formula & space group & system & functional & remark & result & observed \\
\hline
AsSeBr & P21/m & - & B3LYP & - & computed bandgap energy 2.1 eV & - \\
Cu2Sn2AsBiSb2 & C2 & - & r2SCAN & - & density 6.590 g/cm^3; mean NN distance 2.511 Å; a 12.35 Å; unit-cell edge length b 6.571 Å; length of lattice vector c 5.839 Å; angle β between the conventional lattice vectors a and c 108.5 degrees & - \\
CsCl-type ZnMn & - & - & LAK & - & net magnetization 1.9 μB/atom & - \\
Zr2N & P-31m & - & r2SCAN & - & density 6.793 g/cm^3; mean NN distance 2.280 Å; a 5.654 Å; length of lattice vector c 5.204 Å; average N-site bond length (6 nearest neighbors) 2.285 Å & - \\
Al7P2AsSb4 & R3m & - & r2SCAN & - & lowest optical phonon frequency at Γ (imaginary shown as negative) 35.36 cm⁻¹; directionally averaged lattice thermal conductivity κL at room temperature 29.04 W/(m K); lattice thermal conductivity perpendicular to the c axis at room temperature 32.45 W/(m K); lattice thermal conductivity (κxx + κyy + κzz)/3 at room temperature with one isotope per element 29.56 W/(m K) & - \\
Cd6S5Se & P-3m1 & - & r2SCAN & - & density 6.105 g/cm^3; mean NN distance 2.740 Å; a 3.884 Å; length of lattice vector c 19.03 Å; average Cd-site bond length (6 nearest neighbors) 2.746 Å & - \\
Hf3Fe2Ni & P4/mmm & +1% uniaxial strain along [100] & PBEsol & - & V/N 15 Å³/atom & - \\
Ba3Al2Zn & P4/mmm & - & AM05 & - & formation enthalpy 0.0 eV/atom & - \\
CrB & Cmcm & +1.2% shear strain between [100] and [010] & SCAN+rVV10 & - & mean density of states in a window of roughly ±0.2 eV centred on EF 0.592 states/eV per atom; average Fermi velocity 3.649 10⁵ m/s; strain energy 0.860 meV atom⁻¹; τ 2.801 GPa & - \\
Sm2ZnGa & P4/mmm & - & LDA & - & mean density of states in a window of roughly ±0.2 eV centred on EF 5.490 states/eV per atom; average Fermi velocity 0.593 10⁵ m/s; spin polarization near EF 89.75 %; maximum site-projected spin moment 5.637 μB & - \\
stannite-type CuMn2InSe4 & I-42m & -0.75% biaxial strain in the (001) plane & HSE06 & without LO-TO splitting & ω_max(Γ) 224 cm⁻¹ & - \\
CoPd3 & P4/mmm & +1% biaxial strain in the (001) plane & PBEsol & - & a 2.723 Å; length of lattice vector c 7.414 Å; density 11.42 g/cm^3; mean NN distance 2.612 Å; minimum first-shell coordination distance d_min of Co 2.575 Å; maximum first-shell Co–neighbour separation r_max 2.723 Å & - \\
Ga2B5N6P & R3m & - & PBEsol & - & V/N 8 Å³/atom & - \\
fluorite-type NiSi2 & - & +3% uniaxial strain along [110], other dimensions held & PBEsol & - & lowest optical phonon frequency at Γ (imaginary shown as negative) 277.0 cm⁻¹; e-ph coupling constant 0.289; conduction-electron mean free path at room temperature 12.48 nm & - \\
NiRhF6 & R-3 & -2.4% biaxial strain in the (0001) plane & r2SCAN & - & V/N 11 Å³/atom & - \\
Sr2HgO3 & R-3m & - & r2SCAN & - & V/N 19 Å³/atom & - \\
BaB2HfO6 & R-3 & +2% uniaxial strain along [11-20], other dimensions held & HSE06 & - & computed Eg (direct) 6.511 eV; strain energy 3.865 meV atom⁻¹; σ_uniaxial (tensile > 0) 4.668 GPa & - \\
Cu3Sn & P63/mmc & - & AM05 & - & computed bandgap energy 0.0 eV & Cu3Sn (Cmcm): band gap = 0 eV (metallic, no gap) \\
Co4FeNi3 & Im-3m & - & r2SCAN & - & computed bandgap energy 0.0 eV & - \\
Sc3Ru2Pt & Cmmm & - & PET-OMat-S (machine-learned potential) & - & lowest optical phonon frequency at Γ (imaginary shown as negative) 98.10 cm⁻¹ & - \\
ZrIn2Ga & I4/mmm & - & HSE06 & - & lowest optical phonon frequency at Γ (imaginary shown as negative) 88.28 cm⁻¹ & - \\
RuAg4 & R-3m & - & MACE-MPA-0 (machine-learned potential) & - & second-order elastic constant C44 24.84 GPa; νH 0.348; polycrystalline longitudinal elastic wave velocity vl 3.878 km s⁻¹; speed of sound (shear waves, polycrystal) 1.874 km s⁻¹; θD^el 243.9 K & - \\
Cu5ZnAl2 & Cmmm & - & SevenNet-l3i5 (machine-learned potential) & doubtful: it relaxed to a cell whose proportions differ from the given one's by over 8%; without LO-TO splitting & ω_max(Γ) 276 cm⁻¹ & - \\
CMo2 & P-3m1 & +1.5% biaxial strain in the (10-10) plane & PBEsol & - & lowest optical phonon frequency at Γ (imaginary shown as negative) 187.3 cm⁻¹ & - \\
BaAg2Si2 & I4/mmm & - & r²SCAN+SOC & - & V/N 22 Å³/atom & - \\
Y4Se3O4 & Amm2 & - & r²SCAN+D3(BJ)-ATM & - & harmonic average of the effective mass of holes over crystal directions 0.214 m_e & - \\
Hg3STe2 & P3m1 & - & r2SCAN & - & lowest optical phonon frequency at Γ (imaginary shown as negative) 14.73 cm⁻¹ & - \\
MgBeCd4Se2Te4 & C2 & - & PBEsol & doubtful & total (electronic + ionic) dielectric constant 11 & - \\
NbWSnP & Imm2 & - & LDA & - & mean density of states in a window of roughly ±0.2 eV centred on EF 0.265 states/eV per atom; average Fermi velocity 4.644 10⁵ m/s & - \\
V3S2Se4 & P-3m1 & on the lattice of Sn3S2Se4 & r2SCAN & - & mean density of states in a window of roughly ±0.2 eV centred on EF 0.778 states/eV per atom; spin polarization near EF 84.07 %; maximum site-projected spin moment 1.582 μB & - \\
PtNi3 & R-3m & +3% shear strain between [1-100] and [0001] & r2SCAN & without LO-TO splitting & ω_max(Γ) 267 cm⁻¹ & - \\
AuSiAs & R3m & -1.5% uniaxial strain along [11-20] & r2SCAN & - & avg. transverse strain εT 0.210 % & - \\